Computed values

formula, symmetry, method, V/N [Å^3/atom], experiment
HfGeO4 (hafnium germanate), Cmmm, DFT (PBE), 11, HfGeO4 (I41/a): volume = 10.34 Å³/atom (diffraction)